We ran PET-OMat-S (machine-learned potential) on Pd2CuSn (P3m1) and found that its volume is 17.0 Å³ per atom.

We ran PBEsol on AlCo6W (P-6m2) and found that its volume is 11.1 Å³ per atom.

We ran MACE-MPA-0 (machine-learned potential) on TiMo2SnS8 (C2/m) (+2.25% uniaxial strain along [100]) and found that its volume is 20.9 Å³ per atom.

We ran PBEsol on Ge2PbSi (P-4m2) and found that its volume is 25.9 Å³ per atom.

We ran PBEsol on Ge4Pb (I-4m2) (+2.4% biaxial strain parallel to (001)) and found that its volume is 26.8 Å³ per atom.

We ran PBE+D3(BJ) on CdSn2ZnO4 (P4mm) and found that its volume is 15.3 Å³ per atom.

When Al2NP (P3m1) is calculated with LDA, the volume is 14.6 Å³ per atom.

When B2HoMnTm (Pnma) is calculated with PBE, the volume is 16.9 Å³ per atom.

When NbO5Ta (Imma) is calculated with MACE-MPA-0 (machine-learned potential), the volume is 14.3 Å³ per atom.

When CSb4Zr4 (I4/mmm) is calculated with PBEsol, the volume is 29.9 Å³ per atom.

When GePd2 (P6_3/mmc) (at 6 GPa) is calculated with PET-OMAD-S (machine-learned potential), the volume is 14.1 Å³ per atom.

When matlockite (PbFCl) (P4/nmm) (-3% biaxial strain in the (100) plane) is calculated with PBEsol, the volume is 19.3 Å³ per atom. Measurements on unstrained PbFCl (P4/nmm) find a volume of 20.31 Å³/atom (diffraction).

When C2Hf2N3Ti3 (Cm) (-1.5% biaxial strain parallel to (010)) is calculated with SevenNet-0 (machine-learned potential), the volume is 10.6 Å³ per atom.

When Co3IrSi4 (R3) (-1% biaxial strain parallel to (0001)) is calculated with GFN1-xTB (tight binding), the volume is 12.2 Å³ per atom.

We ran PET-OMat-S (machine-learned potential) on C3MoW2 (P-6m2) and found that its volume is 10.5 Å³ per atom.

When AgLiO (P4/mmm) is calculated with MACE-MPA-0 (machine-learned potential), the volume is 12.3 Å³ per atom.

When TlI (Cmcm) is calculated with LDA, the volume is 34.6 Å³ per atom. In the lab, it shows a volume of 38.86 Å³/atom (diffraction).

We ran PET-OMAD-S (machine-learned potential) on AlO6ScY2 (P-6m2) (at 6 GPa) and found that its volume is 12.1 Å³ per atom.

When CSi3 (R3m) (-1.2% biaxial strain parallel to (0001)) is calculated with GFN1-xTB (tight binding), the volume is 16.0 Å³ per atom.

We ran SevenNet-l3i5+D3(BJ) (machine-learned potential) on ordered Ge2.5Sn0.5N4 (I-4) and found that its volume is 12.0 Å³ per atom.

When Ag2Cs3KSb2 (Pm) (+3% biaxial strain parallel to (001)) is calculated with PBE, the volume is 42.8 Å³ per atom.

We ran PBEsol on YSc2AlN4 (I-4m2) (-0.75% biaxial strain in the (001) plane) and found that its volume is 11.4 Å³ per atom.

When Ge2SbSe5V (P3m1) is calculated with LDA, the volume is 21.6 Å³ per atom.

When famatinite Ga0.75Al0.25As (uniaxial strain ∥ [100]: +1%) is calculated with MACE-MPA-0 (machine-learned potential), the volume is 23.6 Å³ per atom.

We ran r2SCAN on rock-salt lithium chloride (+1% biaxial strain parallel to (001)) and found that its volume is 16.9 Å³ per atom. When unstrained LiCl (Fm-3m) is measured, the volume is 17.00 Å³/atom (diffraction).

When Al3BSb4 (Pmm2) (at 4.5 GPa) is calculated with CHGNet 0.3.0 (machine-learned potential), the volume is 23.1 Å³ per atom.

We ran CHGNet 0.3.0 (machine-learned potential) on TaW (Cmmm) (-1.2% biaxial strain parallel to (100)) and found that its volume is 17.0 Å³ per atom.

When Co3RuSi4 (R3) (+1% biaxial strain parallel to (0001)) is calculated with PBE, the volume is 11.7 Å³ per atom.

We ran PBEsol on ordered PbS0.25Se0.75 (I4/mmm) and found that its volume is 27.5 Å³ per atom.

We ran LDA on NbSSe (P-6m2) (uniaxial strain ∥ [0001]: +1.5%) and found that its volume is 19.4 Å³ per atom.

We ran PET-MAD-S 1.6 (machine-learned potential) on CrMoN2 (P-3m1) (+1.5% biaxial strain parallel to (0001)) and found that its volume is 9.2 Å³ per atom.

When AlBiO3 (R-3) (+1.2% biaxial strain parallel to (0001)) is calculated with PBEsol+D3 (remark: doubtful: it relaxed to a cell whose proportions differ from the given one's by over 8%), the volume is 13.0 Å³ per atom.